{"compound": "tetragonal Al2SbAs", "space_group": "#123", "method": "r²SCAN", "remark": "doubtful: the k-mesh, or the interpolation on it, may be too coarse; without LO-TO splitting", "highest Γ-point phonon frequency [cm-1]": 274}
{"compound": "monoclinic SnTiSr4O8", "space_group": "#12", "method": "GGA-PBEsol", "remark": "doubtful: the cell and its end members may not have kept one structure", "mixing energy relative to Sr2SnO4 and Sr2TiO4 in the Cmce structure [meV/atom]": 6.800}
{"compound": "rhombohedral GaYO3", "space_group": "#161", "method": "GGA-PBEsol", "hole eff. mass (directional harmonic avg.) [m₀]": 2.412, "G_Hill [GPa]": 68.69, "Hill Young's modulus EH [GPa]": 178.1, "max. Γ phonon freq. (computed cell) [cm-1]": 666.6, "mixing energy relative to Ga2O3 and Y2O3 in the R-3c structure [meV/atom]": 3.454, "Voigt-Reuss-Hill Poisson ratio ν_VRH": 0.296}
{"compound": "tetragonal SnCu4Te4", "space_group": "#121", "method": "BEEF-vdW", "DOS near EF (about ±0.2 eV) [states/eV per atom]": 0.479}
{"compound": "monoclinic SnCdLi2S3Se", "space_group": "#8", "method": "PET-OMat-S+D3(BJ) (machine-learned potential)", "formation enthalpy [eV/atom]": -0.92}
{"compound": "rhombohedral CsBrCl2", "space_group": "#166", "method": "r²SCAN", "mean atomic volume [Å³/atom]": 33.6}
{"compound": "tetragonal TiRb2Cl4Br2", "space_group": "#139", "method": "r²SCAN", "remark": "doubtful", "average electron effective mass [m₀]": 2.42}
{"compound": "tetragonal Ga3Ir4Ge", "space_group": "#123", "method": "HSE", "formation enthalpy [eV/atom]": -0.45}
{"compound": "trigonal AlHgRbF6", "space_group": "#149", "method": "HSE", "crystallographic density Dx [g cm⁻³]": 4.399, "mean nearest-neighbour distance [Å]": 1.989, "cell parameter a [Å]": 5.652, "c [Å]": 5.826, "average distance from the Al site to its 6 nearest neighbors [Å]": 1.819}
{"compound": "tetragonal Zn2SO", "space_group": "#115", "expt.": "ZnO0.5S0.5 (alloy): band gap 2.6 eV (film)", "method": "WC", "computed band gap [eV]": 0.47}
{"compound": "orthorhombic Ga3AsN2", "space_group": "#36", "method": "r²SCAN+rVV10", "mean atomic volume [Å³/atom]": 14.3}
{"compound": "tetragonal BaHN", "space_group": "#107", "method": "r²SCAN", "computed band gap [eV]": 2.02}
{"compound": "rhombohedral Al7P5Sb2", "space_group": "#160", "method": "PET-OMat-S (machine-learned potential)", "B0 [GPa]": 68}
{"compound": "Cs2RbNbSe3Te", "space_group": "Cm", "method": "r²SCAN", "static relative permittivity": 7.8}
{"compound": "trigonal WNbS3Se", "space_group": "#156", "method": "rVV10", "DOS near EF (about ±0.2 eV) [states/eV per atom]": 0.496, "G_Hill [GPa]": 28.73, "Hill Young's modulus EH [GPa]": 73.30, "elastic constant C11 [GPa]": 180.3, "elastic constant C12 [GPa]": 54.42, "elastic constant C13 [GPa]": 12.25}
{"compound": "orthorhombic AlCd2NO2", "space_group": "#36", "method": "TASK", "computed band gap [eV]": 1.86}
{"compound": "triclinic AlSeCl7", "space_group": "#1", "system": "at 8 GPa", "method": "r²SCAN+D3(BJ)", "softest optical mode frequency at q = 0 (negative if unstable) [cm-1]": 75.41}
{"compound": "orthorhombic NiPtIrTi", "space_group": "#47", "method": "GGA-PBEsol", "mean atomic volume [Å³/atom]": 13.4}
{"compound": "NaCl-type CaTe", "expt.": "volume 31.93 Å³/atom (diffraction)", "method": "PET-OMAD-S (machine-learned potential)", "mean atomic volume [Å³/atom]": 31.1}
{"compound": "K2Na2ZrS3Se", "space_group": "Cm", "method": "DD-r²SCANH", "computed band gap [eV]": 5.39}
{"compound": "monoclinic Rb2SBr4I2", "space_group": "#12", "method": "GW (G0W0 from HSE06)", "computed Eg^dir [eV]": 2.700}
{"compound": "rhombohedral Hg6MgTe7", "space_group": "#160", "system": "+1.6% uniaxial strain along [0001]", "method": "r²SCAN", "mean atomic volume [Å³/atom]": 35.5}
{"compound": "hexagonal NaKRbAs", "space_group": "#186", "method": "LDA", "remark": "without LO-TO splitting", "highest Γ-point phonon frequency [cm-1]": 168}
{"compound": "tetragonal Y2Sb", "space_group": "#129", "method": "HISS", "elastic constant C33 [GPa]": 165.2, "elastic constant C44 [GPa]": 38.93, "Voigt-Reuss-Hill Poisson ratio ν_VRH": 0.236, "longitudinal wave speed cL in a polycrystal [km s⁻¹]": 4.570, "shear sound speed (polycrystalline) [km s⁻¹]": 2.685, "θD from elastic constants [K]": 291.3}